Computed values

At the HSEsol level, perovskite gadolinium scandate shows a formation energy of -3.8 eV per atom. According to B3LYP, vacancy-ordered double perovskite cesium tellurium bromide (space group Fm-3m) (on the r2SCAN+rVV10 structure) has a computed least direct gap of 3.20 eV. At the r²SCAN+D3 level, sperrylite (platinum diarsenide) shows an elastic constant C33 of 346 GPa, an elastic constant C44 of 83.2 GPa and an elastic constant C66 of 83.2 GPa. According to PBE, cubic boron arsenide (space group F-43m) has a static dielectric constant of 10. According to r²SCAN+D4, NdVO4 (space group I41/amd) (remark: the highest of several in any direction) has a LO phonon at Γ of 960 cm⁻¹. At the r²SCAN+D3 level, dysprosium gallium garnet (Dy$_3$Ga$_5$O$_{12}$) shows a formation energy of -2.9 eV per atom. Experiment gives CdSiP2 (I-42d) a smallest direct gap of 2.71 eV (300 K, reflectance spectra). At the evGW0 level, cadmium silicon phosphide chalcopyrite (on the r2SCAN structure) shows a computed least direct gap of 2.24 eV. At the RPBE level, Heusler Cu$_2$NiSn shows a net magnetic moment of 0.0 μB per atom. When EuIr2Si2 (I4/mmm) is measured, the Debye temperature is 270 K (single crystal, calorimetric, low-temperature specific heat). According to PBE+D3, EuIr2Si2 (space group I4/mmm) has a longitudinal speed of sound of 5.06 km/s, a transverse speed of sound of 3.02 km/s and a Debye temperature of 388 K. Experiment gives CaSiN2 (Pbca) a volume of 12.11 Å³/atom (150 K, diffraction). At the r²SCAN+D3 level, CaSiN2 (space group Pbca) shows a volume of 12 Å³ per atom. Measurements on CaMn2O4 (Pbcm) find a = 3.147, b = 9.953, c = 9.672 Å (20 K, diffraction, on the paper's own axes). According to HSEsol, CaMn$_2$O$_4$ marokite has a lattice constant a of 3.128 Å, a lattice constant b of 9.870 Å and a lattice constant c of 9.581 Å. Measurements on FeCl2 (R-3m) find a refractive index of 1.567 (lawrencite, at 589 nm). According to HSE06, CdCl2-type ferrous chloride (remark: of the electrons alone, at long wavelengths) has a refractive index of 1.71 and a birefringence of 0.256.